DFT results

- α-Ta2C (space group P-3m1), (0001) in-plane biaxial strain of +2%, no out-of-plane cell relaxation: DFT-PBEsol lowest optical phonon at the zone centre (negative if imaginary) 120.4 cm⁻¹
- NbLaO4 (space group P-4m2): SevenNet-0 (machine-learned potential) volume 12.6 Å³/atom; vs expt.: NbLaO4 (C2/c): volume 13.85 Å³/atom (diffraction)
- double perovskite MoNiBa2O6: DFT-PBEsol largest spin moment on one atom 1.564 μB; vs expt.: ordered moment 2.04 μB (for Ni, neutron powder diffraction)
- VO2 (space group I4_1/amd): DFT-PBEsol net magnetic moment 0.33 μB/atom
- NbLuBa2O6 (space group P4/mmm), P4/mmm atomic arrangement with 33% mixed pairs: DFT-PBEsol (remark: doubtful: it includes the strain energy of another functional's geometry) energy relative to the Fm-3m order 98.61 meV/atom
- B2NP (space group P3m1): RPBE bulk modulus 204 GPa
- TaZrHfO6 (space group P3m1), under +3.38% shear between [11-20] and [0001]: DFT-PBE density of states within about 0.2 eV of the Fermi level 0.664 states/eV per atom, energy relative to the unstrained cell 4.281 meV/atom, shear stress 3.979 GPa
- NiKNaF4 (space group I4mm), biaxially strained by -1.2% in the (001) plane: MACE-MPA-0 (machine-learned potential) volume 14.6 Å³/atom
- baddeleyite-type NbNO (space group P2_1/c), under uniaxial strain of -3% in the [001] direction: PET-MAD-S 1.6 (machine-learned potential) energy relative to the unstrained cell 12.20 meV/atom, uniaxial stress, positive in tension -11.90 GPa
- zeta′-SnAu5, (10-10) in-plane biaxial strain of +1.6%, no out-of-plane cell relaxation: DFT-PBEsol (remark: doubtful) energy relative to the unstrained cell 8.209 meV/atom
- BN (space group Fmm2), biaxially strained by -1.2% in the (010) plane: rev-vdW-DF2 (remark: without LO-TO splitting) highest zone-center phonon frequency 1409 cm-1; vs expt.: unstrained BN (hexagonal, AA' stacking, P63/mmc): highest zone-centre phonon 1366 cm⁻¹ (Raman spectroscopy)
- AlRu (space group Pm-3m), lattice parameters set to NiAl values: DFT-PBEsol Drude plasma energy (mean over directions) 8.667 eV, resistivity times mean free path, ρλ (mean over directions) 5.161 10⁻¹⁶ Ω m², Poisson's ratio (Hill average) 0.299, longitudinal speed of sound in a polycrystal 7.997 km/s, transverse speed of sound in a polycrystal 4.280 km/s, elastic Debye temperature 626.6 K; vs expt.: unstrained AlRu (Pm-3m): Poisson's ratio 0.28 (polycrystal, experimental column of Table 8)
- Al8Cu3Pt (space group C222), biaxially strained by -3% in the (100) plane: DFT-PBEsol lattice constant a 5.042 Å, lattice constant b 8.227 Å, lattice constant c 8.335 Å, density 5.778 g/cm³, mean distance to the nearest neighbour 2.518 Å, shortest distance from Cu to its first shell of neighbours 2.511 Å
- AlBNP (space group P3m1), lattice parameters set to AlBNAs values: DFT-r2SCAN elastic constant C33 320.0 GPa, elastic constant C44 87.35 GPa, Poisson's ratio (Hill average) 0.151, longitudinal speed of sound in a polycrystal 10.10 km/s, transverse speed of sound in a polycrystal 6.473 km/s, elastic Debye temperature 915.5 K
- YNaAsBr (space group P4/mmm), biaxially strained by -1% in the (001) plane: CHGNet 0.3.0 (machine-learned potential) energy relative to the unstrained cell 1.808 meV/atom, mean in-plane stress, positive in tension -1.188 GPa
- ordered SiS0.5Se1.5 (space group C2): DFT-PBEsol formation energy -0.47 eV/atom